DFT results

Compound  Space group  System  Theory  Remark  Mean atomic volume [Å^3/atom]  experimental value
NbRuIrCo  Pmmm, orthorhombic  -  GGA-PBEsol  -  13.5  -
ordered CdS0.25Se0.25Te0.5  Pmm2, orthorhombic  -  r²SCAN+rVV10  doubtful: two programs disagree under rVV10  25.5  -
Ga4N3P  I-42m, tetragonal  -  r²SCAN  -  13.3  -
ordered BeSe0.75S0.25  Amm2, orthorhombic  -  B1WC  -  16.9  -
K2NaBi  F-43m, cubic  -  PET-OMat-S (machine-learned potential)  -  36.6  -
KTiO3  C2/m, monoclinic  -  GGA-PBEsol  -  12.2  -
MgCu2GeSe3Te  Cm, monoclinic  -  SevenNet-l3i5 (machine-learned potential)  -  24.7  -
CdAl4Sb4Se  R3m  -  r²SCAN  -  29.3  -
Ti4AgAl3  I4/mmm, tetragonal  -  GGA-PBEsol  -  15.8  -
ordered MgAuAl0.25Ga0.75  P-43m, cubic  -  r²SCAN  -  19.8  -
ilmenite-type MgGeO3  R-3, rhombohedral  -1.5% biaxial strain parallel to (10-10)  r²SCAN  -  9.5  unstrained MgGeO3 (R-3): volume = 9.67 Å³/atom (diffraction)
ZrIr2Zn  P4/mmm  -0.75% biaxial strain in the (110) plane  PET-OMat-S (machine-learned potential)  -  15.7  -
TeSe2  C2  -1.6% uniaxial strain along [010]  rVV10  doubtful: it relaxed to a cell whose proportions differ from the given one's by over 8%  29.1  -
SrCdAsI  R-3m  -1% biaxial strain in the (0001) plane  rVV10  -  32.7  -
Mg5S3Se2  Cm  -1.2% biaxial strain in the (001) plane  GGA-PBEsol  -  23.7  -
rhombohedral LaFeO3  R-3c  +2.4% biaxial strain in the (0001) plane  r²SCAN  -  12.6  unstrained LaFeO3 (Pnma): volume = 12.14 Å³/atom (275 K, diffraction)
BaMgPd2Al2  P-3m1, trigonal  -  r²SCAN-L  -  22.3  -
BeAu2GeO4  I-4, tetragonal  -  vdW-DF3-opt2  -  12.1  -
SrSe2  C2/c, monoclinic  -  HSE  -  29.4  -
Hf2Si  I4/mcm  +1.2% biaxial strain in the (001) plane  HSE  -  19.0  -
β-SrBr2  Fm-3m, cubic  -  rVV10  -  33.8  SrBr2 (P4/n): volume = 32.22 Å³/atom (diffraction)
Pd3PtS4  Fmmm, orthorhombic  -  TM  -  18.5  -
Ti3TaC2As2  P3m1, trigonal  -  r²SCAN  -  13.5  -
Sn2PbSi  I-42d, tetragonal  +2% uniaxial deformation along [110]  MACE-MPA-0 (machine-learned potential)  -  32.8  -